Simulation summary

[a hybrid's calculation of manganese's light (HSE06 ΔSCF on r2SCAN+U's structure, scaled to measurement)] Cd1 F6 Tl2 Zn1 [P2/c, No. 13]: Eem(Mn²⁺) = 2.1 eV
[r2SCAN] B4 C2 K1 N3 [Amm2, No. 38], neutral N vacancy (V_N): change in total supercell magnetisation on introducing a vacancy = 1 μ_B
[r2SCAN] CrTiNb10Te16 [Pm]: bulk elastic modulus = 53 GPa
[HSEsol] Ag8In8SbTe7S7I [P1]: formation energy = -0.39 eV per atom